Calculated properties

| formula | space group | case | functional | remark | result | experimental value |
|---|---|---|---|---|---|---|
| In5Mg7 | C2/m, No. 12 | (311) face | r²SCAN | - | surface energy γ 0.6 J/m2 | - |
| HfOS | P2_13, No. 198 | - | derived from r²SCAN and from the RPA on formation and cohesion (on r²SCAN's orbitals) | - | random-phase approximation energy of formation relative to the DFT value 0.037 eV/atom | - |
| Sc6Ni2Ru | I4/mcm | - | r²SCAN | - | average volume per atom 19 Å³/atom | - |
| SnVO2 | C2/m | - | r²SCAN | not an altermagnet | current spin polarization P (maximized over direction) 0.00 %; largest altermagnetic band splitting 0.00 eV; mean altermagnetic spin-splitting energy ⟨ΔE⟩ 0.000 eV | - |
| Ca5P3O12Br | P6_3/m, No. 176 | - | r²SCAN | - | total magnetic moment per atom 0.0 μB per atom | - |
| Ru4Ta3Mg | Pmmm, No. 47 | - | r²SCAN | - | G 110 GPa; elastic modulus (E) 287 GPa | - |
| wurtsalt ZnZrN2 | P3m1 | - | r²SCAN+rVV10 | - | average volume per atom 12 Å³/atom | - |
| CsSbO2 | C2/c, No. 15 | - | r²SCAN | - | formation energy from the elements -1.6 eV/atom | - |
| Al4FeNd | Pmma, No. 51 | - | r²SCAN | 4f moments left out | maximum on-site magnetic moment 1.54 Bohr magnetons; magnetization 0.00 T; absolute spin polarisation at the Fermi level 0.00 %; magnetic energy difference ΔE = E_other − E_FM (lowest-energy other order) -54 meV per magnetic atom | - |
| SmTlS2 | R-3m, No. 166 | - | r²SCAN+rVV10 | - | G 28 GPa; elastic modulus (E) 72 GPa | - |
| AlInZnS4 | I-4, No. 82 | - | r²SCAN | - | D_calc 3.50 g/cc; ΔE vs. competing phases 3 meV atom⁻¹; E_coh 3.77 eV/atom | - |
| Ba3BO3As | P6_3/mmc, No. 194 | - | diffusion Monte Carlo on cohesion (with LDA's fixed nodes) | - | DMC atomization energy per atom 5.48 eV/atom | - |
| InHg2AgSe4 | I-42m, No. 121 | - | HSE | - | calculated smallest direct band-gap energy E_g,dir 0.36 eV | - |
| cubic inverse perovskite Ca3GeO | - | - | r²SCAN | - | total magnetic moment per atom 0.0 μB per atom | - |
| D022 TaPd3 | I4/mmm | (001) surface | r²SCAN | - | workfunction 4.2 eV | - |
| Ga2Sr3O6 | I4/mmm, No. 139 | - | r²SCAN | - | D_calc 5.53 g/cc; ΔE vs. competing phases 16 meV atom⁻¹; E_coh 5.20 eV/atom | - |
| C15 Co2Hf | Fd-3m, No. 227 | - | r²SCAN+DMFT at 600 K with a fixed double counting, paramagnetic | - | DMFT gap in the paramagnetic phase 0.0 eV; m*/m_band (DMFT) 1.35; largest unscreened (instantaneous) local moment along one axis within DMFT 1.44 Bohr magnetons; largest persistent on-site moment along one axis in the paramagnetic DMFT solution 0.22 Bohr magnetons | - |
| C4H4N8 | P2_1/c, No. 14 | - | DD-r²SCANH | - | E_g^dir − E_g (DD-r2SCANH) 0.17 eV | - |
| Sb4Se3S3 | Pmc21 | - | HSE | - | calculated smallest direct band-gap energy E_g,dir 1.60 eV | Sb4Se3S3 (alloy, Pnma): band gap = 1.33 eV (nanostructure, optical absorption) |
| fluorite-type PtGa2 | Fm-3m | - | r²SCAN | - | formation energy from the elements -0.6 eV/atom | - |
| SiSeS | C2/m, No. 12 | - | HSE | - | calculated VBM–CBM gap 3.1 eV | - |
| BaSF | Cmce, No. 64 | - | diffusion Monte Carlo on cohesion (with LDA's fixed nodes, against r²SCAN) | - | DMC correction to the cohesive energy -0.06 eV/atom | - |
| IrLaO5 | P-1, No. 2 | (110) face | r²SCAN | - | workfunction 6.6 eV | - |
| BaI2·2H2O | C2/c, No. 15 | - | diffusion Monte Carlo on cohesion (with LDA's fixed nodes, against r²SCAN) | - | DMC correction to the cohesive energy 0.04 eV/atom | - |